DFT-PBEsol gives Ag2 Pd3 Pt1 S6 (P-3m1, trigonal) (external pressure of 4 GPa) (remark: without LO-TO splitting) a top zone-centre optical mode of 360 cm⁻¹.
HSE06+D3 predicts that Br1 Cl2 Tl1 (Cm, monoclinic) (external pressure of 4.5 GPa) (remark: without LO-TO splitting) has a top zone-centre optical mode of 268 cm⁻¹.
DFT-HSE06 gives Ti2W3 (R-3m) (remark: without LO-TO splitting) a top zone-centre optical mode of 279 cm⁻¹.
GFN1-xTB (tight binding) predicts that Se3 Zr1 (P21/m, monoclinic) (+1.5% (001) biaxial strain) (remark: without LO-TO splitting) has a top zone-centre optical mode of 254 cm⁻¹. When unstrained Se3 Zr1 (monoclinic quasi-1D Se3 Zr1, P21/m) is measured, the highest zone-centre phonon is 302 cm⁻¹ (300 K, Raman scattering).
PET-OMAD-S (machine-learned potential) predicts that In2 O6 Zn3 (R3m, rhombohedral) (-1.5% (0001) biaxial strain) (remark: without LO-TO splitting) has a top zone-centre optical mode of 758 cm⁻¹.
DFT-r2SCAN gives Au1 Cs1 Hg1 Te2 (Cmme, orthorhombic) (remark: without LO-TO splitting) a top zone-centre optical mode of 193 cm⁻¹.
DFT-r2SCAN gives Ca1 F6 Rb2 Zn1 (Fm-3m, cubic) (remark: without LO-TO splitting) a top zone-centre optical mode of 497 cm⁻¹.
DFT-r2SCAN predicts that As3 B7 P2 Sb2 (R3m, rhombohedral) (remark: without LO-TO splitting) has a top zone-centre optical mode of 779 cm⁻¹.
MACE-MPA-0 (machine-learned potential) predicts that Na2AgAuS2 (P-6m2) (remark: without LO-TO splitting) has a top zone-centre optical mode of 202 cm⁻¹.
DFT-r2SCAN predicts that Mg1 Se1 Te4 Zn4 (Imm2, orthorhombic) (remark: without LO-TO splitting) has a top zone-centre optical mode of 273 cm⁻¹.
DFT-r2SCAN gives MgCdZn3S5 (R3m) (-2% uniaxial strain along [1-100]) (remark: without LO-TO splitting) a top zone-centre optical mode of 398 cm⁻¹.
PET-OMat-S (machine-learned potential) predicts that Al3P2As (I-4m2) (+0.5% biaxial strain in the (001) plane) (remark: without LO-TO splitting) has a top zone-centre optical mode of 428 cm⁻¹.